{"formula": "titanium molybdenum germanide Ti₂MoGe₆", "sg": "C222", "xc": "r2SCAN meta-GGA", "unit-cell parameter a [angstrom]": 4.891, "unit-cell edge length b [angstrom]": 8.491, "length of lattice vector c [angstrom]": 6.707}
{"formula": "strontium ruthenium oxide SrRu₂O₆", "sg": "P3̄1m", "case": "Re on the Ru site, on 1 of 6 sublattice sites", "xc": "r2SCAN+rVV10", "remark": "doubtful: it includes the strain energy of another functional's geometry", "substitutional energy [eV]": -4.4}
{"formula": "Li-Ba-Bi compound LiBaBi", "sg": "P6₃/mmc", "case": "(112̄0) surface, film thickness 5.0 Å", "xc": "r2SCAN meta-GGA", "E_surf [J/m2]": 0.5}
{"formula": "Ni-Sn-Bi compound NiSn₆Bi", "sg": "C2/m", "case": "(110) surface, film thickness 3.4 Å", "xc": "HISS", "calculated bandgap [eV]": 0.0}
{"formula": "La-Pt-Zn compound La₅PtZn₄", "sg": "P4/mmm", "case": "(110) surface, film thickness 7.8 Å", "xc": "HSE03", "calculated bandgap [eV]": 0.0}
{"formula": "Ir4Cu", "sg": "I4/m", "case": "Ag substituting for Cu, 1 in 8", "xc": "vdW-DF-cx", "density of states within about 0.4 eV of the Fermi energy [states/eV per atom]": 0.947}
{"formula": "Li2NbF6", "sg": "P-31m", "case": "(10-11) surface, 12.5 Å film", "xc": "r2SCAN meta-GGA", "nearest-neighbor distance averaged over all atoms [angstrom]": 1.928, "slab thickness d between the centres of the outermost atoms [angstrom]": 13.02, "shortest interatomic contact [angstrom]": 1.833}
{"formula": "Hg₃S₂Se", "sg": "Cc", "case": "(010) surface, film thickness 19.0 Å", "xc": "HISS", "E_vac − E_VBM [eV]": 6.2}
{"formula": "hafnium gallium carbide Hf₃GaC", "sg": "Cmcm", "case": "neutral Hf self-interstitial, 30-atom host supercell, chemical potentials taken from the elemental phases", "xc": "r2SCAN meta-GGA", "E_f [eV]": 5.8}
{"formula": "magnesium cadmium zinc telluride MgCdZn₃Te₅", "sg": "Imm2", "case": "(100) surface, film thickness 6.6 Å", "xc": "DFT (PBEsol)", "E_surf [J/m2]": 0.3}
{"formula": "Sr-Pt-Al compound SrPtAl₆", "sg": "P4/mmm", "case": "neutral vacancy on the Al sublattice (5-fold site), 32-atom simulation cell", "xc": "r2SCAN meta-GGA", "average outward displacement of the defect's nearest neighbors [angstrom]": -0.022, "maximum host-atom displacement Δr_max [angstrom]": 0.052}
{"formula": "C₃GeTi₄", "sg": "P6₃/mmc", "case": "Hf on the Ti site (6-fold site), 12.5% Hf doping", "xc": "DFT (PBEsol)", "density of states within about 0.4 eV of the Fermi energy [states/eV per atom]": 0.276}
{"formula": "cesium platinum oxide Cs₄PtO₄", "sg": "C2/m", "case": "(010) surface, film thickness 6.6 Å", "xc": "DFT (PBEsol)", "E_surf [J/m2]": 0.4}
{"formula": "BiGeScTe₄", "sg": "R3m", "case": "two-dimensional (2D) nanosheet, layer number N = 1", "xc": "HSE03", "calculated bandgap [eV]": 1.2}
{"formula": "barium platinum telluride BaPtTe", "sg": "P6₃/mmc", "xc": "SevenNet-l3i5 (machine-learned potential)", "remark": "without LO-TO splitting", "ω_max(Γ) [cm-1]": 123}
{"formula": "Mg-Au-Zn compound Mg₆AuZn", "sg": "I4/mmm", "case": "(100) surface, film thickness 11.4 Å", "xc": "HSE06 hybrid DFT", "density of states within about 0.2 eV of the Fermi energy [states/eV per atom]": 0.354}
{"formula": "Fe₂O₇P₂", "sg": "P2₁/c", "xc": "CHGNet 0.3.0 (machine-learned potential)", "volume per atom [A^3/atom]": 11, "lab value": "volume 10.37 Å³/atom (296 K, diffraction)"}
{"formula": "Ti6Ga2N", "sg": "P4/mmm", "case": "Hg substituting for Ga, 1 in 8", "xc": "r2SCAN meta-GGA", "unit-cell parameter a [angstrom]": 4.090, "length of lattice vector c [angstrom]": 8.010, "mean dopant–neighbour distance over the 12 closest atoms [angstrom]": 2.943, "change in cell volume per atom [%]": 0.695}
{"formula": "CdGeIn₂O₆", "sg": "R3", "case": "neutral In-on-Ge antisite defect, 40-atom simulation cell", "xc": "r2SCAN meta-GGA", "average outward displacement of the defect's nearest neighbors [angstrom]": 0.205, "maximum host-atom displacement Δr_max [angstrom]": 0.273}
{"formula": "6R-S₂Ta", "case": "Te on the S site (site 1 of 4), on 1 of 16 sublattice sites", "xc": "r2SCAN+D3(BJ)", "unit-cell parameter a [angstrom]": 3.355, "length of lattice vector c [angstrom]": 36.43, "mean dopant–neighbour distance over the 3 closest atoms [angstrom]": 2.779, "change in cell volume per atom [%]": 2.692}
{"formula": "D019 Ir₃W", "sg": "P6₃/mmc", "case": "Zr on the W site, on 1 of 6 sublattice sites", "xc": "r2SCAN meta-GGA", "substitutional energy [eV]": -2.0}
{"formula": "CaAlF6", "sg": "Fm-3m", "case": "neutral Al vacancy, 32-atom cell, from the pure elements", "xc": "DFT-LDA", "remark": "doubtful: it includes the strain energy of another functional's geometry", "E_f [eV]": 19.4}
{"formula": "tantalum niobium tungsten telluride TaNb₂WTe₈", "sg": "Imm2", "xc": "r2SCAN+rVV10", "formation enthalpy [eV atom⁻¹]": -0.4}
{"formula": "barium lead zirconium oxide BaPbZr₂O₆", "sg": "Cm", "case": "Cl on the O site (site 2 of 4), on 1 of 24 sublattice sites", "xc": "HSE06 hybrid DFT", "calculated maximum gap around the Fermi energy [eV]": 4.594, "calculated energy gap between occupied and unoccupied states [eV]": 0.000}